Computed values

At the vdW-DF level, ZrTiN (space group Cmmm) shows a theoretical band gap of 0.0 eV.
According to LDA, ScZn₂SbO₆ (space group R3) (ε_[0001] = +1.2%, uniaxial) has a theoretical band gap of 2.4 eV.
According to HISS, Sc₂S (space group P4/nmm) (+1.5% equibiaxial strain in (100)) has a theoretical band gap of 0.0 eV.
At the WC level, FeSeS (space group Pmn2₁) ([010], [001] shear strain component = +2.25%) shows a theoretical band gap of 0.5 eV.
At the WC level, RuCu₈ (space group I4/mmm) (pressure: 12 GPa) shows a theoretical band gap of 0.0 eV.
At the r²SCAN level, CCl4 (space group I-42m) shows a theoretical band gap of 4.9 eV.
According to HISS, anti-CdI2-type Ti₂O (ε_[1-100] = +2%, uniaxial) has a theoretical band gap of 0.0 eV.
At the HSE06 level, MgHf₂Au₃ (space group P4/mmm) (pressure: 7.5 GPa) shows a theoretical band gap of 0.0 eV.
At the SCAN level, TiZrTaSe6 (space group P3m1) (-0.75% biaxial strain in the (0001) plane) shows a theoretical band gap of 0.0 eV.
According to LDA, SrNi₂Si₂N (space group I4/mmm) (ε_[100] = +3%, uniaxial) has a theoretical band gap of 0.0 eV.
According to HLE17, tetragonal WO₃ (space group P4/ncc) has a theoretical band gap of 0.9 eV. As measured, WO3 (P21/c) has a band gap of 2.6 eV (n-type).
According to r²SCAN, Cu3Si (space group Pmm2) has a theoretical band gap of 0.0 eV.
At the HSE06 level, MnZn₃Te₄ (space group P-42m) (-1.6% equibiaxial strain in (110)) shows a theoretical band gap of 2.2 eV.
At the r²SCAN level, FeAgO₄ (space group I-4) (lattice fixed to that of RuAgO₄) (remark: doubtful: it relaxed to a cell whose proportions differ from the given one's by over 8%) shows a theoretical band gap of 0.0 eV.
At the r²SCAN level, Al₂STe₂ (space group I4₁md) shows a theoretical band gap of 2.0 eV.
At the HSE06 level, BeO (space group F-43m) shows a theoretical band gap of 8.7 eV. In the lab, BeO (wurtzite, P63mc) shows a band gap of 10.6 eV.